indium gallium aluminum nitride InGaAl2N4 (space group P3m1), (11-20) face, 6.5 Å slab by DFT (LDA) -> ionization potential 5.90 eV
zinc-blende gallium monophosphide (110) (space group F-43m), 9.6 Å slab by DFT (LDA) -> ionization potential 5.42 eV [measured: ionisation energy = 5.95 eV ((110) face)]
4H-carborundum (10-10) (space group P63mc), slab thickness 10.7 Å, H-passivated by PBEsol+D3(BJ) -> ionization potential 4.88 eV
orthorhombic germanium(II) sulfide (space group Pnma), 2D sheet, 1 ML by PBE0@PBE -> ionization potential 5.76 eV [measured: GeS (orthorhombic (GeS-type, Pnma)): ionisation energy = 5.7 eV (photoemission)]
BiSbTe3, sheet by DFT (LDA) -> ionization potential 5.31 eV
zinc-blende SiGe (110), slab thickness 4.0 Å, H-passivated by RPBE -> ionization potential 5.02 eV
Ga2Al3P2As3 (space group Imm2), (100) surface, 5.9 Å film by PBE+D3 -> ionization potential 5.12 eV
Ga4PAs3 (space group Cm), (010) surface, 10.1 Å film by HSE06@PBE -> ionization potential 5.40 eV
15R-zinc(II) sulfide (11-20) (space group R3m), 7.7 Å slab by DFT (PBE) -> ionization potential 6.17 eV [measured: ZnS (phase not stated): ionisation energy = 7.5 eV]
Sb6SSe4Te4 (space group Cm), 2D sheet, 1 ML by r²SCAN+D3(BJ) (remark: doubtful) -> ionization potential 5.39 eV
gamma-caesium lead iodide (010) (space group Pnma), 9.8 Å slab by WC -> ionization potential 5.58 eV [measured: CsPbI3 (orthorhombic perovskite, Pnma): ionisation energy = 6.25 eV (film, UPS with fitted band onset)]
lanthanum scandium aluminum oxide LaScAl2O6 (space group Imm2), (100) face, 5.3 Å slab by DFT (PBEsol) (remark: doubtful: the cells may differ in a second way, such as a distortion that only some of them made, so their differences needn't come from the stated change) -> ionization potential 5.01 eV